ordered Na0.75Li0.25S (space group P-6m2), -1% uniaxial strain along [0001]
functional: DFT (PBEsol)
lowest zone-center optical phonon frequency (negative if imaginary): -59.76 1/cm

Si2Bi3PO14 (space group P1)
functional: DFT (PBEsol)
remark: doubtful
mh* (harmonic average over directions): 3.256 m0

α-gallium sesquioxide, +0.75% uniaxial strain along [1-100]
functional: GFN1-xTB (tight binding)
total energy per atom referenced to zero strain: 0.212 meV atom⁻¹
uniaxial stress (+ tensile, − compressive): 0.908 GPa

Ti10Ge5Si (space group Amm2), +2% biaxial strain in the (100) plane
functional: DFT (PBEsol)
mean atomic volume: 16.1 Å^3/atom

ordered Ga0.5Al0.5P0.5Sb0.5 (space group P3m1)
functional: PBE+D3
remark: doubtful: the gap is so narrow that the bands may be inverted
mh* (harmonic average over directions): 0.157 m0

MnBi2Se4 (space group C2/m), -0.5% biaxial strain in the (001) plane
functional: r2SCAN meta-GGA
max. atomic spin moment ms: 4.353 μB
measured: unstrained MnBi2Se4 (C2/m): ordered moment = 3.45 μB (single crystal, for Mn, 4.2 K, single-crystal neutron diffraction)

rock-salt ScN (space group Fm-3m), -3% biaxial strain in the (001) plane
functional: r2SCAN meta-GGA
total energy per atom referenced to zero strain: 35.65 meV atom⁻¹
average in-plane normal stress (+ tensile, − compressive): -17.28 GPa

YCd3 (space group Fm-3m), at 4 GPa
functional: optB88-vdW
mean atomic volume: 22.1 Å^3/atom
measured: YCd3 (Fm-3m) at ambient pressure: volume = 25.45 Å³/atom (diffraction)

MgZnO2 (space group P-3m1), +2.4% uniaxial strain along [11-20]
functional: optB86b-vdW+U
mean atomic volume: 9.3 Å^3/atom

Co2Pt3Ni (space group C2/m)
functional: DFT-LDA
calculated Eg: 0.00 eV

hafnium germanate (space group P-421m)
functional: AM05
mean atomic volume: 11.1 Å^3/atom
measured: HfGeO4 (I41/a): volume = 10.34 Å³/atom (diffraction)

Hf2WTiO8 (space group Pm), -2.4% biaxial strain in the (001) plane
functional: DFT (PBEsol)
net magnetic moment μ: 0.00 Bohr magnetons per atom

CsCl-type ruthenium monoaluminide, at 2 GPa
functional: r2SCAN meta-GGA
remark: without LO-TO splitting
highest optical phonon frequency at Γ: 330 1/cm

MnSi2 (space group Fm-3m)
functional: SevenNet-l3i5 (machine-learned potential)
relative total energy (I4/mcm phase taken as zero): 85.52 meV atom⁻¹

LaScBr4Cl2 (space group Pm), +1.5% uniaxial strain along [001]
functional: PET-OMat-S+D3(BJ) (machine-learned potential)
total energy per atom referenced to zero strain: 0.255 meV atom⁻¹
uniaxial stress (+ tensile, − compressive): 0.185 GPa

ordered CdSn0.5Si0.5O3 (space group R3)
functional: r2SCAN meta-GGA
remark: doubtful
mh* (harmonic average over directions): 2.458 m0

ordered Ba0.5Ca0.5SnO3 (space group P4/mmm)
functional: DFT (PBE)
heat of formation: -2.10 eV/atom

Zn3InGaO6 (space group R3m), +2.4% biaxial strain in the (0001) plane
functional: DFT-LDA
electron band mass: 0.19 m0
measured: unstrained Zn3InGaO6 (R-3m): electron mass = 0.2 m_e (Seebeck coefficient against carrier density)

hcp yttrium (space group P63/mmc), at 4.5 GPa
functional: DFT (PBEsol)
mean atomic volume: 28.4 Å^3/atom
measured: Y (P63/mmc) at ambient pressure: volume = 33.18 Å³/atom (diffraction)

caesium platinide (space group P63/mmc)
functional: DFT (PBEsol)
remark: doubtful
mean atomic volume: 35.7 Å^3/atom

wurtzite aluminium nitride (space group P63mc), +2% uniaxial strain along [0001], other dimensions held
functional: PBE+D2
mh* (harmonic average over directions): 0.732 m0
total energy per atom referenced to zero strain: 4.904 meV atom⁻¹
uniaxial stress (+ tensile, − compressive): 7.546 GPa

HfVO4 (space group R-3m)
functional: MACE-MPA-0 (machine-learned potential)
arithmetic mean of the Voigt and Reuss shear moduli: 89.27 GPa
E_VRH: 240.3 GPa
elastic stiffness coefficient c11: 390.6 GPa
elastic stiffness coefficient c12: 188.5 GPa
elastic stiffness coefficient c13: 214.0 GPa
elastic stiffness coefficient c33: 330.4 GPa

Ag2Co3 (space group R-3m)
functional: r2SCAN meta-GGA
remark: doubtful: it includes the strain energy of another functional's geometry
heat of formation: 0.26 eV/atom

rock-salt vanadium(IV) carbide, at 5 GPa
functional: GFN1-xTB (tight binding)
mean atomic volume: 8.6 Å^3/atom
measured: VC (Fm-3m) at ambient pressure: volume = 9.14 Å³/atom (diffraction)